Computed values

Crystal  Symmetry  Case  Theory  Remark  Result  experimental value
SrHfSi2O7  Cmcm  -  SevenNet-l3i5+D3(BJ) (machine-learned potential)  without LO-TO splitting  ω_max(Γ) 1195 cm^-1  -
Pb3SnS4  R-3m  +2.4% biaxial strain in the (0001) plane, other dimensions held  DFT-r2SCAN  -  calculated energy band gap 0.39 eV  -
TiPdCuIn  F-43m  -  PET-OMat-S (machine-learned potential)  -  bulk modulus 127 GPa  -
NaSr2AsO  P4/mmm  -  DFT (LDA)  -  calculated smallest valence-to-conduction band gap at the same k-point 0.360 eV  -
InGa3SbAs3  Amm2  -  M06  -  calculated smallest valence-to-conduction band gap at the same k-point 0.167 eV  -
ordered In0.625Al0.375P  Cm  -  vdW-DF-cx  -  m_h* (harmonic average over directions) 0.248 m₀  -
Ca6S5Se  C2/m  at 2 GPa  DFT-r2SCAN  -  lowest zone-centre optic mode frequency (negative when imaginary) 133.1 cm^-1; average electronic part of the relative permittivity 4.740; directionally averaged long-wavelength refractive index 2.177  -
Hf2N  P-3m1  -  DFT-PBEsol  -  electronic density of states near the Fermi level (within about 0.2 eV) 0.811 states/eV per atom; average electron speed at the Fermi level 3.067 10⁵ m/s  -
Y2Co2RhPb  C2/m  -  DFT-PBEsol  -  bulk modulus 121 GPa  -
strontium indate  Pnma  -1% biaxial strain in the (010) plane  M05  -  calculated energy band gap 4.51 eV  unstrained SrIn2O4 (orthorhombic, Pnma): band gap 3.67 eV (powder, diffuse reflectance)
Tl2HSBr  P21/m  -  DFT-PBEsol  -  isotropic aggregate V_S 0.918 km s⁻¹; θ_D^el 104.8 K  -
rhombohedral graphite (carbon)  -  -1% uniaxial strain along [11-20]  SCAN+rVV10  -  average volume per atom 8.6 Å³ per atom  unstrained C (R-3m): volume 8.74 Å³/atom (diffraction)
Sc2InN3  Immm  at 10 GPa  BEEF-vdW  -  calculated energy band gap 1.22 eV  -
half-Heusler TiCoAs  F-43m  -  PBEsol+DMFT  -  largest persistent d-electron local moment in the paramagnet 0.060 Bohr magnetons; maximum short-time (τ = 0) d-shell moment 1.587 Bohr magnetons  -
orthorhombic lithium magnesium nitride  -  -  PET-OMAD-S+D3(BJ) (machine-learned potential)  -  average volume per atom 10.0 Å³ per atom  -
gallium arsenate  I-4  -  SCAN  doubtful: it includes the strain energy of another functional's geometry  formation energy -1.64 eV per atom  GaAsO4 (P3121): formation enthalpy -240.6 kcal/mol, or -1.739 eV/atom (298 K)
Ga2Se2S  Cm  -4.5% biaxial strain in the (100) plane  r2SCAN+D3(BJ)-ATM  -  strain energy E_s 45.56 meV atom⁻¹; average of the two in-plane principal stresses (tension taken as positive) -6.613 GPa  -
ZnV2Te4  C2/m  -  DFT-HSE06  -  magnetization M 0.57 μB/atom  -
Zr3InC  Pm-3m  -  r2SCAN-L  -  electronic density of states near the Fermi level (within about 0.2 eV) 0.501 states/eV per atom  -
MoIr5  Cmmm  at 12 GPa  r2SCAN+SOC  -  electronic density of states near the Fermi level (within about 0.2 eV) 0.666 states/eV per atom  -
RbBiSTe  R3m  -  DFT-PBEsol  -  lowest zone-centre optic mode frequency (negative when imaginary) 54.61 cm^-1  -
TiPdPb  F-43m  -  DFT-PBEsol  doubtful  average electronic part of the relative permittivity 26.39; directionally averaged long-wavelength refractive index 5.137  -
MgPb3SnS5  R3m  -  DFT-r2SCAN  -  m_h* (harmonic average over directions) 0.191 m₀  -
ScAl2N3  I-4m2  -  WC  without LO-TO splitting  ω_max(Γ) 746 cm^-1  -